According to DFT-PBEsol, barium zirconate (BaZrO3) in Cmmm, #65 (on the lattice of PbZrO3) (remark: without LO-TO splitting) has a highest phonon wavenumber at q = 0 (without LO–TO splitting) of 548 1/cm. In experiments on unstrained BaZrO3 (cubic perovskite, Pm-3m), the highest zone-centre phonon is 516 cm⁻¹ (single crystal, infrared reflectivity with Kramers-Kronig analysis).
According to PET-MAD-S 1.6+D3(BJ) (machine-learned potential), HfPtS4 in C2/m (remark: without LO-TO splitting) has a highest phonon wavenumber at q = 0 (without LO–TO splitting) of 344 1/cm.